First-principles data

[HSE06] rhombohedral tantalum molybdenum nitride (Ta2MoN3) (space group R32), uniaxial [0001] strain of +1%: volume = 10.5 Å3/atom
[GGA-PBEsol] tetragonal tungsten boride (W2B) (space group I4/mcm), +4.5% [100] uniaxial strain, lateral dimensions fixed (remark: without LO-TO splitting): maximum zone-center phonon frequency (no LO-TO splitting) = 550 1/cm
[r²SCAN] rhombohedral In5B2PSb6 (space group R3m): calculated density = 5.585 g/cm3, mean nearest-neighbour distance = 2.545 angstrom, unit-cell edge length a = 4.308 angstrom, lattice parameter c = 75.32 angstrom, average first-shell bond length around the P site = 1.962 angstrom
[MACE-MPA-0 (machine-learned potential)] tetragonal ordered GeS0.2Se0.8 (space group I4/mmm): formation energy from the elements = -0.21 eV/atom
[r²SCAN+rVV10] tetragonal strontium cobalt silicide (SrCoSi6) (space group P4/mmm): calculated band gap = 0.00 eV
[GGA-PBEsol] tetragonal Na2CuAsSe4 (space group I-42m) (remark: doubtful: the cell is unstable against strain in DFT): second-order elastic constant C11 = 42.53 GPa, second-order elastic constant C12 = 35.94 GPa, second-order elastic constant C13 = 25.43 GPa, second-order elastic constant C33 = 59.98 GPa, second-order elastic constant C44 = -7.10 GPa
[HSE06] monoclinic Na2Al2OSe3 (space group C2): calculated smallest direct gap = 3.719 eV, hole conductivity effective mass (directional harmonic mean) = 1.080 m_0, isotropic shear modulus μ (Hill approximation) = 15.92 GPa, isotropic Young's modulus in the Voigt–Reuss–Hill (VRH) scheme = 41.51 GPa, Poisson's ratio (Hill) = 0.304, polycrystalline longitudinal elastic wave velocity vl = 4.139 km s⁻¹
[r²SCAN+rVV10] rhombohedral lead zinc telluride (PbZn3Te4) (space group R3m): hole conductivity effective mass (directional harmonic mean) = 0.419 m_0
[r²SCAN] tetragonal Mg4GeSe5 (space group I4/m): unit-cell edge length a = 8.722 angstrom, lattice parameter c = 5.508 angstrom, calculated density = 4.476 g/cm3, mean nearest-neighbour distance = 2.731 angstrom, shortest Se–neighbor distance in the first coordination shell = 2.725 angstrom, first-shell Se bond distance (max.) = 2.806 angstrom
[LDA] monoclinic HgTeSeS (space group C2/m): hole conductivity effective mass (directional harmonic mean) = 0.597 m_0
[GGA-PBEsol] NaIrF6 (space group R-3m): formation energy from the elements = -1.84 eV/atom
[SCAN] tetragonal lanthanum tantalum vanadium oxide (La2TaVO8) (space group I-4m2): average electron effective mass = 1.71 m_0
[SevenNet-0 (machine-learned potential)] tetragonal ZnLaSn intermetallic (space group I4/mmm): second-order elastic constant C44 = 13.13 GPa, Poisson's ratio (Hill) = 0.346, polycrystalline longitudinal elastic wave velocity vl = 3.392 km s⁻¹, vt (polycrystal) = 1.647 km s⁻¹, θD^el = 184.2 K
[HSE06] hexagonal NbFeIr6 intermetallic (space group P-6m2) (remark: not the ground state): volume = 14.3 Å3/atom
[Stillinger-Weber (force field)] monoclinic ordered Cd0.5Hg0.5Se (space group Cm), +0.75% (001) biaxial strain: softest optical mode frequency at q = 0 (negative if unstable) = 53.28 1/cm
[PET-OMat-S (machine-learned potential)] orthorhombic bismuth indium oxide (BiInO3) (space group Pna2_1), +1% (010) biaxial strain: volume = 14.8 Å3/atom; vs lab value: unstrained BiInO3 (Pna21): volume = 13.99 Å³/atom (diffraction)
[EAM (force field)] L1₂-ordered Pt3Ag, +2% [110] uniaxial strain, lateral dimensions fixed: softest optical mode frequency at q = 0 (negative if unstable) = 89.69 1/cm
[GGA-PBEsol] BaPt4Cd (space group F-43m), -1% biaxial strain in the (001) plane: electronic density of states near the Fermi level (within about 0.2 eV) = 0.735 states/eV per atom, E_strained − E_unstrained = 2.381 meV per atom, average in-plane normal stress (+ tensile, − compressive) = -2.071 GPa
[PET-MAD-S 1.6 (machine-learned potential)] MoWB (space group Cmcm): formation energy from the elements = -0.31 eV/atom
[r²SCAN] orthorhombic TiPdGeSi (space group Pmn2_1): K0 = 132 GPa
[PET-OMat-S (machine-learned potential)] tetragonal ordered NiGa0.25Al0.75 (space group P4/mmm): K0 = 156 GPa
[HSEsol] monoclinic Hf2H4Se3S (space group Cm) (remark: doubtful: it includes the strain energy of another functional's geometry): mixing energy relative to HfH2Se2 and HfH2S2 in the C2/m structure = 0.743 meV per atom
[rev-vdW-DF2] trigonal ZrPtS2Te2 (space group P3m1): isotropic shear modulus μ (Hill approximation) = 16.29 GPa, isotropic Young's modulus in the Voigt–Reuss–Hill (VRH) scheme = 41.71 GPa, second-order elastic constant C11 = 88.97 GPa, second-order elastic constant C12 = 30.02 GPa, second-order elastic constant C13 = 13.16 GPa, second-order elastic constant C33 = 33.43 GPa
[MS0] tetragonal titanium zirconium germanide (TiZrGe) (space group P4/nmm): formation energy from the elements = -0.48 eV/atom